Simulation summary

Formula  Symmetry  Case  Method  Remark  Top optical phonon [cm⁻¹]  experiment
cubic barium aluminum tantalate  #225  -  PBEsol  without LO-TO splitting  780  -
Cu2In3  P-3m1  -  PET-OMat-S (machine-learned potential)  without LO-TO splitting  166  -
cubic Tl<sub>3</sub>VSe<sub>4</sub>  #217  +1.5% biaxial strain in the (111) plane  PBEsol  without LO-TO splitting  373  unstrained Tl3VSe4 (I-43m): highest zone-centre phonon 365.9 cm⁻¹ (300 K, Raman)
trigonal RuCo<sub>2</sub>Ag  #156  -  PBEsol  without LO-TO splitting  313  -
monoclinic scandium orthoniobate  #12  -  PBEsol  without LO-TO splitting  850  -
orthorhombic Ca<sub>2</sub>AuNi<sub>2</sub>  #71  -  PBEsol  without LO-TO splitting  222  -
hexagonal Cr<sub>5</sub>Ta  #191  -  PBEsol  without LO-TO splitting  414  -
cubic CdO2  Pa-3  -3.6% biaxial strain in the (110) plane  r²SCAN+D3(BJ)  without LO-TO splitting  897  -